DFT results

formula & space group & system & method & average volume per atom [Å³ per atom] & lab value \\
\hline
rock-salt TiN & Fm$\bar{3}$m, No. 225 & - & rSCAN & 9 & volume = 9.49 Å³/atom (diffraction) \\
Ti$_4$C$_3$N & Pm$\bar{3}$m, No. 221 & +0.8% biaxial strain in the (001) plane & PET-MAD-S 1.6 (machine-learned potential) & 10 & - \\
YSc$_2$InN$_4$ & R$\bar{3}$m, No. 166 & -1% biaxial strain in the (10-10) plane & PET-OMAD-S+D3(BJ) (machine-learned potential) & 12 & - \\
YCoAl$_4$ & Cmcm, No. 63 & - & PBE & 17 & - \\
Hf$_3$NbO$_8$ & Amm2, No. 38 & +0.75% biaxial strain in the (001) plane & PBE & 11 & - \\
GeTe & P6$_3$mc, No. 186 & - & rev-vdW-DF2 & 34 & GeTe (Fm-3m): volume = 27.16 Å³/atom (diffraction) \\
ordered Sn$_{0.25}$Ge$_{0.625}$Si$_{0.125}$ & P3m1, No. 156 & - & PBEsol & 25 & - \\
ZrSnTe$_4$ & P$\bar{3}$m1, No. 164 & - & rVV10 & 33 & - \\